Computed values

the stage-1 LiC₆ (101̄0) surface (7.5 Å thick layer) was studied in PBE+D3, where its vacuum work function equals 5.55 eV.
Within HSEsol, the InN (112̄0) surface (5.4 Å thick layer) is found to have a computed VBM–CBM gap of 1.18 eV. When bulk InN (P63mc) is measured, the band gap is 0.7 eV (photoluminescence).